| formula | space group | system | functional | remark | result | lab value |
|---|---|---|---|---|---|---|
| MgB2GeO6 | R-3 | +4.5% shear strain between [1-100] and [0001] | DD-r2SCANH | - | calculated smallest direct gap 8.520 eV | - |
| monoclinic CuNb13O33 | C2/m | - | HSE06 | - | lattice constant a 22.55 Å; lattice constant b 3.796 Å; lattice constant c 15.44 Å; density 4.522 g/cm³; mean distance to the nearest neighbour 1.850 Å; β of the conventional cell 91.43 ° | a = 22.485, b = 3.818, c = 15.378 Å (single crystal, 294 K, single-crystal diffraction, on the paper's own axes) |
| Mg4Pt3Hg | P4/mmm | - | AM05 | doubtful: it includes the strain energy of another functional's geometry | formation energy -0.63 eV/atom | - |
| LaIrSiP | P4/nmm | - | PBEsol | - | bulk modulus 119 GPa | - |